DFT results

BaSrMo<sub>2</sub>O<sub>8</sub> (I-4, #82) / PET-OMAD-S (machine-learned potential) / mean atomic volume 15.4 Å^3/atom
HInO2 (Pmn21) / WC / mean atomic volume 10.0 Å^3/atom; vs measured: volume = 9.80 Å³/atom (diffraction)
fluorite-type titanium hydride / DFT (PBE) / mean atomic volume 7.2 Å^3/atom; vs measured: volume = 7.25 Å³/atom (diffraction)
WRu2In (Fm-3m) / r2SCAN+SOC / mean atomic volume 15.5 Å^3/atom
TaNbRu<sub>2</sub> (P4/mmm, #123) / MACE-MPA-0 (machine-learned potential) / mean atomic volume 16.2 Å^3/atom
InScN<sub>2</sub> (P3m1, #156) / DFT (PBEsol) / mean atomic volume 14.7 Å^3/atom
Cu3Au-type ZrIr<sub>3</sub> / r2SCAN meta-GGA / mean atomic volume 15.5 Å^3/atom; vs measured: volume = 15.33 Å³/atom (diffraction)
rhodium aluminide (RhAl) (P6<sub>3</sub>/mmc, #194) / PET-OMAD-S (machine-learned potential) / mean atomic volume 13.8 Å^3/atom